First-principles data

Task: estimate the r2SCAN+D3(BJ) result for IrPO2F6 (space group Cmmm).
Answer: largest spin moment on one atom 1.282 μB

Task: estimate the PBEsol+D4 result for CmS2 (space group P21/m) (+1.6% uniaxial strain along [001]).
Answer: largest spin moment on one atom 6.507 μB, energy relative to the unstrained cell 2.107 meV/atom and uniaxial stress, positive in tension 2.285 GPa

Q: What does MGGAC give for RuAuF₆ (space group #166)?
A: The largest spin moment on one atom is 2.254 μB.

Task: estimate the PBEsol result for UGeO₄ (space group #141).
Answer: largest spin moment on one atom 1.624 μB

Q: What does SCAN+rVV10 give for CoCl2 (space group P-3m1)?
A: The largest spin moment on one atom is 2.634 μB and the energy relative to the R-3m structure is -0.02 meV/atom.
Experimentally, CoCl2 (rhombohedral, R-3m) has an ordered moment of 3.1 μB (for Co, neutron diffraction).

Task: estimate the PBEsol+U+SOC result for Pu2O2S (space group P-3m1).
Answer: largest spin moment on one atom 4.624 μB and largest orbital moment on one atom, in size 2.651 μB

Q: What does LDA give for Eu₂H₃Cl (space group #164) (+2.4% biaxial strain in the (0001) plane)?
A: The largest spin moment on one atom is 6.807 μB.

Q: What does HSE06 give for SbTiO₃ (space group #160)?
A: The largest spin moment on one atom is 0.879 μB.

Task: estimate the rev-vdW-DF2 result for MnS₆F₂ (space group #12) (spins ferromagnetic).
Answer: largest spin moment on one atom 4.459 μB

Task: estimate the r²SCAN result for Mn₂CuGe (space group #123) (spins parallel).
Answer: largest spin moment on one atom 3.327 μB

Q: What does PBEsol+SOC give for a sheet of NpI3?
A: The largest spin moment on one atom is 3.630 μB and the largest orbital moment on one atom, in size is 3.998 μB.

Task: estimate the HLE17 result for NaMnO2 (space group P2/c) (+1.5% uniaxial strain along [001]).
Answer: largest spin moment on one atom 3.804 μB
Experiment gives unstrained NaMnO2 (C2/m) an ordered moment of 2.92 μB (for Mn).

Task: estimate the r²SCAN result for Fe₃As₂O₈ (space group #2) (+2% biaxial strain in the (001) plane).
Answer: largest spin moment on one atom 3.492 μB, energy relative to the unstrained cell 4.892 meV/atom and mean in-plane stress, positive in tension 3.171 GPa

Task: estimate the HSE06 result for BaCoSeSO₈ (space group #8) (spins up-up-down).
Answer: largest spin moment on one atom 2.740 μB

Task: estimate the PBEsol result for RbFeCl₃ (space group #221).
Answer: largest spin moment on one atom 3.221 μB
As measured, RbFeCl3 (P63/mmc) has an ordered moment of 2 μB (for Fe, 1.6 K, neutron powder diffraction).

Q: What does r²SCAN give for Zn₃TlFeO₆ (space group #160)?
A: The largest spin moment on one atom is 4.117 μB.

Q: What does HSE06 give for PbFe₄As₁₀O₂₂ (space group #2) (remark: not the ground state)?
A: The largest spin moment on one atom is 4.205 μB.

Q: What does r²SCAN give for VAlO₃ (space group #194)?
A: The largest spin moment on one atom is 1.869 μB and the median energy of the optical transitions is 6.941 eV.

Task: estimate the LAK result for PbMoF₆ (space group #149) (+3% uniaxial strain along [0001], other dimensions held).
Answer: largest spin moment on one atom 1.706 μB

Task: estimate the mBEEF result for Ta2VO6 (space group P42/mnm) (remark: not the ground state).
Answer: largest spin moment on one atom 2.522 μB

Q: What does BEEF-vdW give for CaCoS2O8 (space group C2/m)?
A: The largest spin moment on one atom is 2.665 μB.

Task: estimate the r²SCAN result for La₃V₂O₇ (space group #139) (remark: not the ground state; doubtful: differences from other cells or methods may come from unequal k-meshes, smearings or other settings).
Answer: largest spin moment on one atom 1.743 μB

Task: estimate the PBEsol result for BaAl₂Mn₂O₈ (space group #147).
Answer: largest spin moment on one atom 2.553 μB

Task: estimate the r2SCAN+D3(BJ) result for C₃₂H₂₂CuN₈O₄S₄ (space group #1).
Answer: largest spin moment on one atom 0.375 μB

Task: estimate the HSE12s result for ScNiO₃ (space group #161).
Answer: largest spin moment on one atom 1.381 μB

Q: What does HSE06 give for wolframite-type NiMoO₄?
A: The largest spin moment on one atom is 1.732 μB.
In the lab, NiMoO4 (C2/m) shows an ordered moment of 1.45 μB (for Ni, 1.5 K, neutron powder diffraction).

Q: What does PBEsol+SOC give for LiOsCl₆ (space group #166) (at 1 GPa)?
A: The largest spin moment on one atom is 1.690 μB and the largest orbital moment on one atom, in size is 0.056 μB.

Task: estimate the PBEsol result for KMnBiCl₆ (space group #149) (spins alternating (10-11) planes).
Answer: largest spin moment on one atom 4.406 μB and energy relative to the ferromagnetic start -1.58 meV per Mn atom

Q: What does SCAN give for Zr₂TiVS₈ (space group #164)?
A: The largest spin moment on one atom is 1.241 μB.

Task: estimate the PBEsol result for Cs₂MnF₂Br₄ (space group #139).
Answer: largest spin moment on one atom 2.865 μB, magnetocrystalline anisotropy (positive for an easy axis) 0.094 meV/atom, magnetocrystalline anisotropy per volume (positive for an easy axis) 0.495 MJ/m³ and orbital moment of the most magnetic element 0.066 μB

Q: What does r²SCAN give for rhombohedral LaCrO₃?
A: The largest spin moment on one atom is 2.743 μB.
Experiment gives LaCrO3 (perovskite, Pnma) an ordered moment of 2.8 μB (for Cr).

Task: estimate the HSE06 result for Na₂BaMnP₂O₈ (space group #164).
Answer: largest spin moment on one atom 4.613 μB